Simulation summary

Compound; Space group; Case; Method; Remark; Result; measured
Hf2SnGeO8; Immm; +2.4% uniaxial strain along [100], other dimensions held; DFT-PBEsol; -; "softest optical mode frequency at q = 0 (negative if unstable) 52.13 cm^-1; mean high-frequency relative permittivity 4.725; direction-averaged n(0) 2.174"; -
Fe4ZrSr; F-43m; at p = 8 GPa; DFT-PBE; doubtful; "Fermi-level density of states 1.437 states/eV per atom; spin polarization near EF -31.61 %"; -
MoRb2O4; C2/m; +1% strain applied along the [100] axis; DFT-PBE; -; "maximum first-shell O–neighbour separation r_max 1.787 Å; strain averaged over the two transverse directions -0.305 %"; -
ordered In1.5Ga0.5O3; R3; +4.5% shear, axes [11-20] and [0001]; DFT (LDA); -; computed minimum direct band gap 1.077 eV; -
Pb2SnTiO6; P4/mmm; -; SevenNet-l3i5 (machine-learned potential); without LO-TO splitting; highest optical phonon frequency at Γ 702 cm^-1; -
Mn2CaP2; P-3m1; magnetic ordering: ferromagnetic; DFT-PBE; -; "near-Fermi-level density of states (DOS, window half-width ≈ 0.4 eV) 0.702 states/eV per atom; spin polarization near EF 1.70 %; max. atomic spin moment ms 1.710 Bohr magnetons"; -
Nb7Mn6C8; P6/m; -; DFT-PBE; -; volume 11.5 Å³ per atom; -
ordered Ge0.125Si0.875; Cm; at p = 0.5 GPa; DFT-PBEsol; -; "lattice parameter a 12.78 Å; b 3.856 Å; cell parameter along the c axis 6.671 Å; mass density 2.763 g cm⁻³; mean distance to the closest neighbouring atom 2.351 Å; minimum distance from Si to its nearest neighbors 2.340 Å"; -
MnKP; P4/nmm; (001)-plane biaxial strain: +3%; LAK; not the ground state; "near-Fermi-level density of states (DOS, window half-width ≈ 0.2 eV) 0.485 states/eV per atom; spin polarization near EF 12.93 %; max. atomic spin moment ms 3.261 Bohr magnetons"; unstrained MnKP (P4/nmm): ordered moment = 3.96 μB (powder, for Mn, 12 K, neutron diffraction)
SiP2O7; P63/m; -1% biaxial strain in the (0001) plane; PET-OMAD-S (machine-learned potential); -; volume 11.6 Å³ per atom; unstrained SiP2O7 (P21/c): volume = 11.01 Å³/atom (diffraction)
ZnGeN2; R3m; -; DFT (LDA); doubtful: it includes the strain energy of another functional's geometry; heat of formation -0.30 eV atom⁻¹; -
InAl2Sb3; Imm2; -; DFT-r2SCAN; -; computed energy gap 1.28 eV; -
tetragonal TiPbO3; -; -; rev-vdW-DF2; -; volume 12.8 Å³ per atom; volume = 12.63 Å³/atom (diffraction)
ordered Hf0.25Zr0.75S2; P-4m2; -; LAK; doubtful: it includes the strain energy of another functional's geometry; heat of formation -1.57 eV atom⁻¹; -
ordered Ti0.5Zr0.5BiBr; -; nanosheet; DFT-PBE; doubtful; near-Fermi-level density of states (DOS, window half-width ≈ 0.2 eV) 0.530 states/eV per atom; -
ordered Sc0.6Al0.4N; R-3m; (0001)-plane biaxial strain: +1.6%; DFT-PBEsol; -; computed minimum direct band gap 1.587 eV; -
HfAl2MgO6; R32; -; DFT-PBEsol; -; CBM effective mass 0.48 m_e; -
RbNiFeAs2; I-4m2; -; PET-OMat-S (machine-learned potential); -; bulk modulus B0 39 GPa; -
LaFeTe3; Pm-3m; -; WC; -; "near-Fermi-level density of states (DOS, window half-width ≈ 0.2 eV) 1.425 states/eV per atom; spin polarization near EF -64.65 %; max. atomic spin moment ms 2.394 Bohr magnetons"; -
rock-salt KF; -; -; r2SCAN+D3(BJ)-ATM; -; computed minimum direct band gap 6.989 eV; band gap = 10.7 eV (rocksalt)
Al2PBr; -; sheet; HSE06@PBE; -; EA 4.13 eV; -
BiGaInI; P63mc; -; rSCAN; -; computed energy gap 0.00 eV; -
Ge2BiSbTe5; Cm; (001)-plane biaxial strain: +1.6%; PET-MAD-S 1.6 (machine-learned potential); -; volume 33.6 Å³ per atom; -
Y4P2O3; P-6m2; -; MACE-MPA-0 (machine-learned potential); -; softest optical mode frequency at q = 0 (negative if unstable) -26.44 cm^-1; -
GeSb2Te4; -; nanosheet; HSE03; -; computed minimum direct band gap 0.656 eV; -
rhombohedral BiAlO3; R3c; at 3 GPa; DFT-PBE; -; volume 11.2 Å³ per atom; -
MgCaNH; I41md; (100)-plane biaxial strain: +0.75%; DFT-PBE; -; volume 13.7 Å³ per atom; -
cubic SnMg2; -; -; DFT-PBE; -; "lattice parameter a 6.810 Å; mass density 3.518 g cm⁻³; mean distance to the closest neighbouring atom 2.949 Å; minimum distance from Mg to its nearest neighbors 2.949 Å; maximum first-shell Mg–neighbour separation r_max 2.949 Å"; a = 6.779 Å (cubic), density = 3.53 g/cm³ (antifluorite)
PtVTe4; P2/m; +1.5% strain applied along the [001] axis; PBE+D3(BJ); -; volume 24.8 Å³ per atom; -
MgCu; Pm-3m; +0.75% shear, axes [001] and [110]; DFT-PBEsol; -; "near-Fermi-level density of states (DOS, window half-width ≈ 0.2 eV) 0.290 states/eV per atom; average Fermi velocity 11.55 10⁵ m/s; strain energy 0.135 meV atom⁻¹; shear stress 0.476 GPa"; -
ordered PbSi1.5Ge0.5C2; P3m1; (0001)-plane biaxial strain: +0.75%; rev-vdW-DF2; -; "near-Fermi-level density of states (DOS, window half-width ≈ 0.2 eV) 0.159 states/eV per atom; strain energy 1.667 meV atom⁻¹; mean biaxial stress (tension positive) 2.417 GPa"; -
Sr3Ru2O7; I4/mmm; -1.2% uniaxial strain along [001]; DFT-PBEsol; -; strain averaged over the two transverse directions 0.450 %; -